Simulation summary

According to vdW-DF-C09, Sc4CSeS2 (Cccm) (remark: doubtful: it includes the strain energy of another functional's geometry) has an energy relative to the I4/mmm ordering of 15.02 meV atom⁻¹.
According to MACE-MPA-0 (machine-learned potential), Al3HfRh8 (P3m1) has a lowest ω_opt(Γ) (< 0 if imaginary) of -119.5 cm^-1.
According to MACE-MPA-0 (machine-learned potential), Rh2In3 (P-3m1) has a lowest ω_opt(Γ) (< 0 if imaginary) of 93.80 cm^-1.
According to r2SCAN+rVV10, VAu3 (Pm-3m) has a volume per atom of 16.9 A^3/atom.
At the MACE-MPA-0 (machine-learned potential) level, Cs4Cu2PBi (Amm2) (remark: without LO-TO splitting) shows a maximum zone-center phonon frequency (no LO-TO splitting) of 335 cm^-1.
At the HSE06+D3 level, C10H9ClN2O (P-1) shows an a of 5.782 angstrom, a cell parameter along the b axis of 7.550 angstrom, a c of 11.31 angstrom, a ρ_calc of 1.506 g/cm3 and an average distance from each atom to its closest neighbor of 1.173 angstrom.
At the HSEsol level, CdZnPbO4 (P2/m) shows a strong-absorption onset (α = 10 μm⁻¹) of 2.778 eV, a R at 589 nm of 18.10 %, a real part of the complex refractive index at 589 nm of 2.474, a 589 nm extinction coefficient of 0.119, a real part of the complex refractive index at 193 nm of 2.170 and a 193 nm extinction coefficient of 0.746.
According to r2SCAN, RhPtNiGa (F-43m) (+0.75% (110) biaxial strain) has a D(E) averaged from about 0.2 eV below to about 0.2 eV above EF of 0.816 states/eV per atom, a ⟨vF⟩ of 2.184 10⁵ m/s, a near-EF spin polarization of -79.54 %, a maximum local spin moment of 0.948 μ_B, an orbital magnetic moment μL of the most magnetic species of 0.058 μ_B and a strain-induced change in total energy of -1.835 meV atom⁻¹.
At the SCAN level, Sr6TeS4Se (C2/m) (at p = 2 GPa) shows a reciprocal of the direction-averaged inverse hole effective mass of 0.523 m_e.
In experiments on Lu2O3 (Ia-3), the band gap is 5.5 eV. According to PBEsol0, A-type Lu2O3 has a calculated lowest direct bandgap of 6.187 eV.
According to MACE-MPA-0 (machine-learned potential), NaSnCl3 (Cm) has a lowest ω_opt(Γ) (< 0 if imaginary) of 39.73 cm^-1.
According to MACE-MPA-0 (machine-learned potential), MgMn4S3Se2 (R3m) (remark: not the ground state) has a volume per atom of 24.3 A^3/atom.
In the lab, unstrained InGaS3 (P61) shows a band gap of 2.73 eV (imaging spectroscopic ellipsometry). According to HSE06, InGaS3 (P61) (+1% (0001) biaxial strain) has a calculated lowest direct bandgap of 3.265 eV, a strain-induced change in total energy of 0.612 meV atom⁻¹ and a mean in-plane stress σ∥ (positive = tensile) of 0.505 GPa.
According to MACE-MPA-0 (machine-learned potential), PbMgSn2S4 (Cmmm) has a volume per atom of 23.6 A^3/atom.
According to r2SCAN, AgCuAl2S4 (I-42m) (+1% (001) biaxial strain) has an electron band mass of 0.25 m_e.
According to rMS-RPBEl, EuSrTi2O6 (I-42m) (at 4 GPa) has a total magnetic moment per atom of 0.69 μB/atom.
At the SevenNet-0 (machine-learned potential) level, TaWCo9Cu (R3m) shows a C44 of 54.45 GPa, a νH of 0.375, a longitudinal sound speed in the polycrystalline material of 5.104 km s⁻¹, a polycrystalline shear wave velocity of 2.281 km s⁻¹ and a Debye temperature from elastic constants of 336.1 K.
According to rVV10, C4H10S (P1) has a calculated E_gap of 3.74 eV.
At the OFR2 level, MgVO3 (Cmcm) (-2% biaxial strain in the (010) plane) shows a total magnetic moment per atom of 0.20 μB/atom.
According to r2SCAN+rVV10, Hf3SSe3Te2 (P3m1) has a formation energy of -1.40 eV atom⁻¹.
According to PET-OMat-S (machine-learned potential), Pd20AgAu3 (I4/mmm) (+0.8% uniaxial strain parallel to [110]) has a volume per atom of 15.7 A^3/atom.
At the HSE06 level, K2SiAs2 (Ibam) (remark: doubtful: it includes the strain energy of another functional's geometry) shows a formation energy of -0.53 eV atom⁻¹.
According to v2-sregTM, Mg2LaZnAs3 (P63/mmc) (on the lattice of Mg2LaZnP3) has an electron band mass of 0.41 m_e.
According to HSE06, BaZn2Si (P63/mmc) has a calculated E_gap of 0.00 eV.
According to PBEsol, CsRbLi4As2 (Pmm2) has an incompressibility of 20 GPa.
At the rVV10 level, C4H12Si (Pnma) (at p = 2 GPa) shows a volume per atom of 7.8 A^3/atom.
According to EV93, MoO3-II (P21/m) (+3% shear strain between [100] and [010]) has a median optical transition energy of 5.410 eV.
According to HSE12, TiZr2C2 (Immm) (+1% (001) biaxial strain) has a calculated E_gap of 0.00 eV.
According to r2SCAN-L, Zr3Pt2Si4 (C2/m) has a D(E) averaged from about 0.2 eV below to about 0.2 eV above EF of 0.306 states/eV per atom.
At the SevenNet-l3i5+D3(BJ) (machine-learned potential) level, Ba3Mg2Cu2Bi4 (P-3m1) (remark: without LO-TO splitting) shows a maximum zone-center phonon frequency (no LO-TO splitting) of 196 cm^-1.
At the vdW-DF-C09 level, In3N2Sb (P31m) (+2% uniaxial strain along [0001]) shows a D(E) averaged from about 0.4 eV below to about 0.4 eV above EF of 0.228 states/eV per atom.
According to SCAN+rVV10, MgNbPt2 (P4/mmm) has a D(E) averaged from about 0.2 eV below to about 0.2 eV above EF of 0.325 states/eV per atom.